DFT results

Crystal, Space group, Case, Functional, Remark, Result, experiment
Zn₂CdO₃, P3m1, -, MACE-MPA-0 (machine-learned potential), -, atomic volume 14 Å³ per atom, -
Sn₃ZrSe₆Te₂, P3m1, -, rev-vdW-DF2, -, density of states within about 0.4 eV of the Fermi energy 0.312 states/eV per atom, -
Zr₂HfS₃Se₃, R3, -, HSE06+D3(BJ), -, calculated lowest direct band-gap energy E_dir 2.053 eV; median optical excitation energy 4.740 eV, -
ZrSi₆CGe₆, R3m, -, MACE-MPA-0 (machine-learned potential), -, atomic volume 20 Å³ per atom, -
W₆S₃O, Amm2, -, r2SCAN+rVV10, -, density 12.50 g/cc; mean nearest-neighbour distance 2.426 Å; lattice parameter along the a axis 4.007 Å; b lattice parameter 4.005 Å; c-axis lattice parameter 20.12 Å; mean distance d_avg of the 8 nearest atoms from the O site 2.523 Å, -
SnGeO₄, I4̄m2, -, HSE06 hybrid DFT, -, bulk modulus B0 184 GPa, -
Mo₂WSe₆, P6̄m2, (0001)-plane biaxial strain: -1.5%, GFN1-xTB (tight binding), doubtful: it relaxed to a cell whose proportions differ from the given one's by over 8%, atomic volume 20 Å³ per atom, -
Ag₂Li₇, P3̄1m, -, MACE-MPA-0 (machine-learned potential), -, atomic volume 18 Å³ per atom, -
Al₄P₃As, R3m, -, PET-OMat-S+D3(BJ) (machine-learned potential), -, atomic volume 21 Å³ per atom, -
Cu₃AgMo₂Ni₂, P4mm, -, DFT-LDA, doubtful: it includes the strain energy of another functional's geometry, ΔEf 0.1 eV/atom, -
Mg2InN, R-3m, -, DFT-LDA, -, density of states within about 0.2 eV of the Fermi energy 0.237 states/eV per atom; avg. Fermi velocity vF 6.680 10⁵ m/s; Voigt–Reuss–Hill shear modulus 37.40 GPa; Young's modulus E in the Hill approximation 95.34 GPa; elastic constant C11 186.0 GPa; elastic constant C12 50.07 GPa, -
CuSb, P2₁/m, -, r2SCAN meta-GGA, -, calculated electronic band gap 0.0 eV, -
Zn₂Cu₄SiGeSe₆Te₂, Pm, sheared by +5.4% between the [010] and [100] axes, HSE06 hybrid DFT, -, mean nearest-neighbour distance 2.409 Å; shortest Te nearest-neighbour distance 2.514 Å; longest Te bond length in the first coordination shell 2.655 Å, -
MgMoN2, P63/mmc, +3% biaxial strain in the (0001) plane, r2SCAN meta-GGA, -, hole eff. mass (directional harmonic avg.) 0.385 mₑ, -
NaTe, Pbam, -, HSE06 hybrid DFT, -, calculated electronic band gap 0.8 eV, -
SnZr₄InN₄, Cm, -, r2SCAN meta-GGA, -, density 6.745 g/cc; mean nearest-neighbour distance 2.241 Å; lattice parameter along the a axis 15.89 Å; b lattice parameter 3.289 Å; c-axis lattice parameter 6.264 Å; β angle of the conventional unit cell 100.1 degrees, -
Fe₅ZrB₂, Immm, in the ferromagnetic phase, TM, -, calculated electronic band gap 0.0 eV, -
GaAlSc₃N₅, Imm2, -, DFT-LDA, -, hole eff. mass (directional harmonic avg.) 0.416 mₑ, -
L10 FePt, P4/mmm, -, HSE06 hybrid DFT, doubtful: it includes the strain energy of another functional's geometry, ΔEf -0.5 eV/atom, formation enthalpy = -45.9 kJ/mol (give or take 0.02)
Pb₅S₂Se₂Te, R3m, -, DFT (PBEsol), doubtful: the gap is so narrow that the bands may be inverted, hole eff. mass (directional harmonic avg.) 0.106 mₑ, -
NbLu₂LiO₆, P2₁/c, with the lattice vectors of LiLa₂NbO₆, HSE06 hybrid DFT, -, calculated lowest direct band-gap energy E_dir 5.209 eV; hole eff. mass (directional harmonic avg.) 3.446 mₑ, -
In2GaN3, Immm, -, PET-MAD-S 1.6 (machine-learned potential), -, Voigt–Reuss–Hill shear modulus 107.7 GPa; Young's modulus E in the Hill approximation 274.4 GPa; Hill-averaged Poisson ratio 0.274; aggregate compressional wave velocity VP 6.503 km/s; vt (polycrystal) 3.631 km/s; Debye temperature from elastic constants 532.2 K, -
Rh₆ScHf₃Y₂, I4mm, -, DFT (PBEsol), -, density of states within about 0.4 eV of the Fermi energy 0.700 states/eV per atom, -
Cd₂As₃I, C2/c, (010)-plane biaxial strain: +2%, HSE06@PBE, -, calculated lowest direct band-gap energy E_dir 1.723 eV, -